First-principles data

In2Pt (Fm-3m, no. 225), Sn_Pt center, 12.5% Sn doping by r2SCAN -> lattice constant a 6.472 Å, mean distance from the doped site to its 8 nearest neighbours 2.981 Å, change in volume per atom 3.224 %
antiperovskite Co3MgC, Cu_Mg center, 7.14% Cu doping by PBEsol -> lattice constant a 3.724 Å, mean distance from the doped site to its 12 nearest neighbours 2.589 Å, change in volume per atom -0.299 %
Sr3GeO (Pnma, no. 62) by r2SCAN -> lattice constant a 7.155 Å, lattice constant b 10.11 Å, lattice constant c 7.131 Å; vs experimental value: a = 7.133, b = 10.097, c = 7.145 Å (diffraction, on the paper's own axes)
AgRhLa2Mg4 (Amm2, no. 38) by r2SCAN -> lattice constant a 8.238 Å, lattice constant b 4.510 Å, lattice constant c 10.45 Å
SnZn6Ag6 (C2/m, no. 12) by r2SCAN (remark: doubtful: a label or description may not fit the structure that was computed) -> lattice constant a 10.69 Å
Ca2BiAs (P4/mmm), Sn substituting for Bi, 1 in 8 by r2SCAN -> lattice constant a 3.571 Å, lattice constant c 8.442 Å, mean distance from the doped site to its 12 nearest neighbours 3.506 Å, change in volume per atom -0.602 %
YAcNa2Se4 (P2/m, no. 10), Pb_Na center (site 1 of 2), 1 of 8 replaced by r2SCAN -> lattice constant a 7.443 Å, lattice constant b 4.303 Å, lattice constant c 7.494 Å, mean distance from the doped site to its 6 nearest neighbours 3.031 Å, change in volume per atom 0.510 %
CoTeBr (Cm), I substituting for Te, 1 in 12 by r²SCAN+rVV10 -> lattice constant a 6.247 Å, lattice constant b 3.615 Å, lattice constant c 6.615 Å, mean distance from the doped site to its 3 nearest neighbours 2.679 Å, change in volume per atom 1.628 %
Ru2SmP2 (I4/mmm, no. 139), S_P center, 10% S doping by PBEsol -> lattice constant a 4.000 Å, lattice constant c 10.09 Å, mean distance from the doped site to its 5 nearest neighbours 2.430 Å, change in volume per atom 1.098 %
La2NiN2 (I4/mmm) by r2SCAN -> lattice constant a 3.761 Å, lattice constant c 12.04 Å
LaPd2Al4Si (P4/nmm) by r2SCAN -> lattice constant a 5.980 Å, lattice constant c 8.281 Å
fluorite PuO2, Cl_O center, 1 of 16 replaced by PBEsol -> lattice constant a 5.404 Å, mean distance from the doped site to its 4 nearest neighbours 2.487 Å, change in volume per atom 5.103 %